DFT results

compound	space group	case	functional	remark	calculated electronic band gap [eV]	experiment
Al5As4P	I-4	-	LDA	-	1.52	-
rock-salt lead selenide(110) surface	-	11.0 Å thick film	r2SCAN+rVV10	-	0.26	bulk PbSe (Fm-3m): band gap 0.27 eV (powder, diffuse reflectance)
S3SeW2	Cm	two-dimensional structure, thickness of 5 layers	r2SCAN+rVV10	doubtful: so small a gap may close between the k-points	0.07	-
2H-copper scandium oxide(11-20) surface	-	8.0 Å thick film	PBE	-	2.21	bulk CuScO2 (phase not stated): band gap 3.5 eV
P2TaV(010) surface	Imm2	6.6 Å thick film	PBE	-	0.00	-
GeO6Si2	C222	-	HSE06+D3(BJ)	-	6.54	-
Bi2GaIn(001) surface	P4_2/nmc	14.8 Å thick film	PBE	-	0.00	-
BiSbTe3	P21/m	sheet, 1 layer	r2SCAN+D3(BJ)	-	1.07	-
BiO2Y2	I4/mmm	-	rev-vdW-DF2	-	0.00	band gap 0 eV (a metal, no gap)
As4Ga5Sb(010) surface	Cm	4.1 Å thick film	HSE06@PBE	-	2.04	-
Sn3GeF8	C2	-	r2SCAN+rVV10	-	3.64	-
GeO4Sn	I4_1md	-	PBE+D3	-	0.58	-
As2S2Sb2SeTe3	P-1	-	HSE06@PBE	-	0.58	-
Ge2O8SiSn	C2	-	LAK	-	3.49	-
AlAs2In3P2	Pm	-	PBE0@PBE	-	1.76	-
Sn2SSe	P21/m	sheet, 1 layer	LAK	-	1.39	-
rutile TiO2	P42/mnm	(100) surface, 11.5 Å film	r2SCAN+rVV10	-	2.46	bulk TiO2 (rutile, P42/mnm): band gap 3.06 eV
C5Ge5SiSn	Pm	-	PBEsol	-	0.00	-
Cd4O3S	P-43m	-	optB88-vdW	-	0.00	-
antimony selenide	Pnma	-	PBE+D3(BJ)	-	0.80	band gap 1.2 eV (300 K)
wurtzite magnesium telluride(10-10) surface	-	4.0 Å thick film	HSE06@PBE	-	3.60	bulk MgTe (β, wurtzite, P63mc): band gap 3.49 eV (direct)
beta-sodium thioantimonate(001) surface	-	14.2 Å thick film	PBEsol	-	2.00	-
zinc-blende SiGe	F-43m	-	r2SCAN+SOC	-	0.71	Si0.5Ge0.5 (alloy, amorphous): optical gap 1.43 eV (film, hydrogenated a-Si,Ge:H, about 50 at.% Ge, magnetron sputtered, Tauc plot)
GeSi2	C2/m	-	PBE0@PBE	-	1.65	-
La2O2Se	P-3m1	(11-20) surface, 6.1 Å film	HSE06@PBE	-	3.05	-
InGaSe2	P-3m1	sheet, 1 layer	PBE+D3(BJ)	-	1.60	-
PtS2Se2Sn	C2/m	two-dimensional structure, 1-layer-thick film	HSE06@PBE	-	1.45	-
Bi2Ga3InPSb	Cm	-	PBE	-	0.00	-
barium aluminum tantalate	Fm-3m	-	revPBE	-	3.64	-
hawleyite (cadmium sulfide)	-	(110) slab, 8.4 Å thick film	HSE06@PBE	-	2.49	bulk CdS (zincblende, F-43m): band gap 2.4 eV (300 K, direct)
calcium disilicide	Fddd	-	PBE	-	0.00	CaSi2 (6-layer polytype, R-3m): band gap 0 eV (metallic, no gap)
In2S3	R-3c	-	HSE06@PBE	-	1.43	In2S3 (I41/amd): band gap 2.1 eV